compound  symmetry  case  method  remark  result  measured
Mn2 U1  Fd-3m  -  LDA  doubtful: it includes the strain energy of another functional's geometry  E_f 0.01 eV per atom  -
C28H22O2S4  P2_1/c  external pressure of 0.5 GPa  r2SCAN+D3(BJ)  -  lattice parameter a 10.54 Å; lattice parameter c 20.16 Å; theoretical density 1.517 g/cm^3; average distance from each atom to its closest neighbor 1.191 Å; minimum first-shell distance around H 1.078 Å; maximum first-shell bond length around hydrogen 1.090 Å  C28H22O2S4 (P21/c): a = 10.771, b = 5.514, c = 20.877 Å (single crystal, 293 K, single-crystal X-ray diffraction, on the paper's own axes)
Co6 Ir1 Pt1 Si4  Pm  (001) in-plane biaxial strain of -0.5%  PBEsol  -  atomic volume 11.2 A^3/atom  -
Nb1 Rh1  Pmma  -  PET-OMAD-S (machine-learned potential)  -  bulk elastic modulus 215 GPa  -
Al1 Ga1 In1 Te4  P-4  P-4 atomic arrangement with 67% mixed pairs  MACE-MPA-0 (machine-learned potential)  doubtful  Debye temperature derived from elastic moduli 141.1 K  -
Bi1 In2 S4  Imma  -  PET-MAD-S 1.6 (machine-learned potential)  doubtful: it relaxed to a cell whose proportions differ from the given one's by over 8%  bulk elastic modulus 45 GPa  -
ordered Hf0.5Zr0.5TiPd  I4/mmm  I4/mmm atomic arrangement with 100% mixed pairs  PBEsol  -  E_f -0.47 eV per atom  -
Ag1 Al3 In1 Ru2  Amm2  (001) in-plane biaxial strain of +3.6%  r2SCAN  -  atomic volume 16.0 A^3/atom  -
KSrSb  P4/nmm  -  TASK  -  effective mass of electrons 0.83 m₀  -
As3 Be4 Cs1  P4/mmm  under uniaxial strain of +1.5% in the [001] direction  r2SCAN  -  reciprocal of the direction-averaged inverse hole effective mass 0.283 m₀; strain energy 0.904 meV/atom; σ (uniaxial, tension positive) 1.064 GPa  -
ordered GaSe0.5S0.5  Cm  -  HSE06+D3  -  lattice parameter a 9.941 Å; unit-cell parameter b 3.695 Å; lattice parameter c 5.591 Å; theoretical density 4.209 g/cm^3; average distance from each atom to its closest neighbor 2.382 Å; cell angle beta (conventional cell) 105.8 °  -
CsCl-type CoGa  -  -  PBEsol  -  atomic volume 11.5 A^3/atom  volume 11.98 Å³/atom (diffraction)
Sn1 Ti7  I4/mmm  -  MACE-MPA-0 (machine-learned potential)  without LO-TO splitting  highest Γ-point phonon frequency 233 cm-1  -
Hf1 Mg1 Sc1  I4mm  -  PBEsol  -  Debye temperature derived from elastic moduli 296.9 K  -
Sr2Ag2PSb  P-6m2  -  N12  doubtful: it includes the strain energy of another functional's geometry  E_f -0.57 eV per atom  -
Si1 Ti1 Zr1  P-62m  -  HSE06  -  atomic volume 17.4 A^3/atom  -
CsKSe  P4/nmm  -  r2SCAN  -  E_f -1.30 eV per atom  -
gamma-TeO2  P212121  +2% uniaxial strain along [001], other dimensions held  SG4  -  onset of the high-absorption region (α ≥ 10/μm) 3.307 eV; spectral reflectance at 589 nm 19.25 %; index of refraction at 589 nm 2.563; optical constant k at λ = 589 nm 0.000; index of refraction at 193 nm 1.938; optical constant k at λ = 193 nm 1.606  unstrained TeO2 (phase not stated): refractive index 2.26 (single crystal, at 630 nm, anomalous Bragg diffraction geometry)
K2NaUI6  Fm-3m  -  SevenNet-0 (machine-learned potential)  without LO-TO splitting  highest Γ-point phonon frequency 137 cm-1  -
Al1 N1  -  -  PBEsol+D3(BJ)  -  reciprocal of the direction-averaged inverse hole effective mass 0.682 m₀  -
Zr5Te4  I4/m  -  optB86b-vdW  -  density of electronic states g(E) within roughly 0.2 eV on either side of the Fermi level 0.631 states/eV per atom  -
Hf2 Si2 Ta1  P4/mbm  -  r2SCAN  -  atomic volume 17.1 A^3/atom  -
C10H6Te2  P-1  (001) in-plane biaxial strain of -1.2%  rVV10  -  effective mass of electrons 1.51 m₀  -
Y3GaO6  Cmc21  at 5 GPa  PBEsol  -  effective mass of electrons 0.48 m₀  -
Pd  Fm-3m  -  PET-MAD-S 1.6 (machine-learned potential)  -  shear modulus (VRH average) 39.28 GPa; isotropic Young's modulus in the Voigt–Reuss–Hill (VRH) scheme 109.6 GPa; E − E(P63/mmc) -15.40 meV/atom; Poisson's ratio (Hill) 0.395; isotropic aggregate V_P 4.369 km/s; aggregate shear-wave velocity V_S 1.819 km/s  shear modulus 43.44 GPa (fcc (A1)), Young's modulus 117 GPa (fcc), Poisson's ratio 0.394 (fcc, 298 K, annealed), longitudinal speed of sound 4.57 km/s (ultrasonic), transverse speed of sound 1900 m/s, or 1.9 km/s (fcc)
Ba1 Mn2 O6 Y1  P4/mmm  -  r2SCAN  -  spectral reflectance at 589 nm 15.73 %; index of refraction at 589 nm 1.605; optical constant k at λ = 589 nm 0.913; index of refraction at 193 nm 2.167; optical constant k at λ = 193 nm 0.820  -
As1 Mn1 Mo1  P-43m  -  TASK  -  calculated energy band gap 0.00 eV  -
ScAsTe  P4/nmm  -  HSE06  -  density of electronic states g(E) within roughly 0.2 eV on either side of the Fermi level 0.311 states/eV per atom  -
Cr1 Ru3  Pm-3m  -  r2SCAN  -  calculated energy band gap 0.00 eV  -
B4 N5 Sc1  I-4  -  PBEsol  -  atomic volume 7.1 A^3/atom  -
Fe2 Ga4 Ni1 Y1  R-3m  -  r2SCAN  -  E_f -0.27 eV per atom  -
Cu3 Sb1 Se4  I-42m  ε = +2% along [001], all other strain components zero  HSE06  -  density of electronic states g(E) within roughly 0.2 eV on either side of the Fermi level 0.065 states/eV per atom  -